Compound  Symmetry  System  Method  Remark  Compression modulus [GPa]  experiment
ordered Mg0.5Zn0.5O  Cmmm  -  PBE  -  113  -
Nb2MnCo3  P63/mmc  -  PET-OMat-S (machine-learned potential)  -  196  -
CdHgSe2  P3m1  -  PW91  -  54  -
indium nitride (InN)  P-6m2  under 3 GPa pressure  GFN1-xTB (tight binding)  -  123  InN (wurtzite, P63mc) at ambient pressure: bulk modulus 140 GPa (300 K, adiabatic, derived from measured elastic constants)
Al2SiO5  C2/c  -  PET-MAD-S 1.6+D3(BJ) (machine-learned potential)  -  248  Al2SiO5 (Pnma): bulk modulus 164 GPa (single crystal, single-crystal X-ray diffraction to 8.5 GPa)
Hf3Ge3N8  C2  -  PET-MAD-S 1.6 (machine-learned potential)  -  149  -
ordered Cd0.8Hg0.2Se  I-4  -  PBE  -  46  -
AgBiSbI  R3m  -  LDA  -  41  -
CoCu  C2/m  C2/m configuration  EAM (force field)  -  137  -
CaPbTi2O6  Pmm2  -  SevenNet-0 (machine-learned potential)  -  66  -
TlGaPAs  Pmm2  -  LDA  -  66  -
Sn3Ge2SiN8  C2/m  -  PET-OMat-S (machine-learned potential)  -  190  -
Co3Cu3Sn2  Pmm2  -  SevenNet-0 (machine-learned potential)  -  129  -
Zn2HfSiO6  R3  -  MACE-MPA-0 (machine-learned potential)  -  205  -
hafnium germanate (HfGeO4)  I4_1md  -  MACE-MPA-0 (machine-learned potential)  -  185  HfGeO4 (I41/a): bulk modulus 242 GPa
CdZn5S5Se  P3m1  -  PBE  -  63  -
CoAgSn2  Pmn2_1  -  MACE-MPA-0 (machine-learned potential)  -  66  -
tetragonal lead titanate  -  -  rev-vdW-DF2  -  81  bulk modulus 81.56 GPa
Ni9Pt2Pd  P4/mmm  -  SevenNet-l3i5 (machine-learned potential)  -  197  -
MnFe4Pt2Ni3  Pm  -  MACE-MPA-0 (machine-learned potential)  -  182  -
ordered In0.75Ga0.25Se  P3m1  -  PBE+D3(BJ)  -  27  -
Nb2SeC  Imm2  -  SevenNet-0 (machine-learned potential)  doubtful: it relaxed to a cell whose proportions differ from the given one's by over 8%  171  -
PdCuIr4  P4/mmm  -  MACE-MPA-0 (machine-learned potential)  -  200  -
sulfur (S)  Pmma  -  PBEsol  -  33  S (orthorhombic, Fddd): bulk modulus 7.7 GPa
Ti2AgIn  P4mm  -  PET-OMat-S (machine-learned potential)  doubtful: the cell is unstable against strain in DFT  96  -
PdNiGeSi  P4mm  -  PET-OMat-S (machine-learned potential)  -  140  -
Mn2AlGa2  Cmmm  -  MACE-MPA-0 (machine-learned potential)  -  101  -
Ir2Pt2GeSi  P3m1  -  PET-OMat-S (machine-learned potential)  -  187  -
InGa4P3Sb2  Cm  -  SevenNet-0 (machine-learned potential)  -  52  -
Pd3Fe  Pm-3m  on the lattice of Ni3Fe  PBE  -  591  Pd3Fe (atomically ordered cubic (Cu3Au type), Pm-3m): bulk modulus 188 GPa (single crystal, high-pressure single-crystal neutron diffraction)
ZrMoN2  P-3m1  -  PBEsol  -  304  -
zinc blende Si0.5Ge0.5  -  -  GFN1-xTB (tight binding)  -  76  -